First-principles data

Q: What does PET-OMat-S (machine-learned potential) give for hexagonal V3Mn3Sn2 intermetallic (#187)?
A: The E_form is 0.0 eV atom⁻¹.

Q: What does MACE-MPA-0 (machine-learned potential) give for orthorhombic ordered PtGe0.5Si0.5 (#26)?
A: The E_form is -0.6 eV atom⁻¹.

Task: estimate the PET-MAD-S 1.6 (machine-learned potential) result for orthorhombic SnPbSi4Ge6 (#25) (SL with (m, n) = (1, 1)).
Answer: E_form 0.1 eV atom⁻¹

Task: estimate the PET-MAD-S 1.6 (machine-learned potential) result for tetragonal Cu2ZnSnSe2S2 (#81) (SL with (m, n) = (2, 2)).
Answer: E_form -0.5 eV atom⁻¹

Task: estimate the PBEsol result for BiRuO3 (R3c).
Answer: E_form -1.0 eV atom⁻¹

Q: What does LDA give for Zn4TeSSe2 (P3m1) (1 + 1 superlattice)?
A: The E_form is -0.6 eV atom⁻¹.

Task: estimate the PET-OMAD-S (machine-learned potential) result for orthorhombic CuGaSeS (#24) (SL with (m, n) = (3, 3)).
Answer: E_form -0.5 eV atom⁻¹

Task: estimate the rSCAN result for orthorhombic ordered PdSi0.5Ge0.5 (#26) (SL with (m, n) = (1, 1)) (remark: doubtful: it includes the strain energy of another functional's geometry).
Answer: E_form -0.4 eV atom⁻¹

Task: estimate the PBE result for orthorhombic ordered Cd0.5Zn0.5O (#26) (remark: doubtful: it includes the strain energy of another functional's geometry).
Answer: E_form -1.2 eV atom⁻¹

Q: What does WC give for cubic Laves phase HfV2 (remark: doubtful: it includes the strain energy of another functional's geometry)?
A: The E_form is 0.0 eV atom⁻¹.

Task: estimate the PBE result for cubic perovskite cesium lead fluoride.
Answer: E_form -2.5 eV atom⁻¹

Task: estimate the PBE result for trigonal PtNiCu intermetallic (#156) (remark: doubtful: it includes the strain energy of another functional's geometry).
Answer: E_form 0.0 eV atom⁻¹

Q: What does PET-OMAD-S (machine-learned potential) give for orthorhombic lithium lanthanum cadmium arsenide LiLaCdAs2 (#47)?
A: The E_form is -0.7 eV atom⁻¹.

Q: What does PBE give for M'-type yttrium tantalate (remark: doubtful: it includes the strain energy of another functional's geometry)?
A: The E_form is -3.3 eV atom⁻¹.
When it is measured, the formation enthalpy is -2067 kJ/mol (M' monoclinic, powder, 298 K, oxide melt solution calorimetry with literature oxide enthalpies).

Task: estimate the PBEsol result for monoclinic ordered InI0.5Br0.5 (#12) (SL with (m, n) = (2, 2)).
Answer: E_form -0.7 eV atom⁻¹

Q: What does PBEsol give for tetragonal BaGa4 intermetallic (#139)?
A: The E_form is -0.5 eV atom⁻¹.

Task: estimate the optB86b-vdW result for CdZn3Se2Te2 (P3m1).
Answer: E_form -0.5 eV atom⁻¹

Q: What does PET-OMAD-S (machine-learned potential) give for cubic CaZrIr4 intermetallic (#216) (SL with (m, n) = (1, 1))?
A: The E_form is -0.5 eV atom⁻¹.

Q: What does PBE+D3(BJ) give for an isolated sheet of ZrSSe?
A: The E_form is -1.4 eV atom⁻¹.

Task: estimate the PET-OMAD-S (machine-learned potential) result for monoclinic ordered In0.25Ga0.75As0.5P0.5 (#6).
Answer: E_form -0.3 eV atom⁻¹

Q: What does PBE give for monoclinic ordered Hf2.5Ti2.5Nb (#7) (SL with (m, n) = (2, 2))?
A: The E_form is 0.1 eV atom⁻¹.

Q: What does r2SCAN give for EuGe2 (P6/mmm) (remark: doubtful: it includes the strain energy of another functional's geometry)?
A: The E_form is -0.5 eV atom⁻¹.

Q: What does PBEsol give for orthorhombic CoPdNi2Ge2Si2 (#25) (SL with (m, n) = (2, 2))?
A: The E_form is -0.4 eV atom⁻¹.

Task: estimate the vdW-DF2 result for an isolated sheet of HfSeTe.
Answer: E_form -1.0 eV atom⁻¹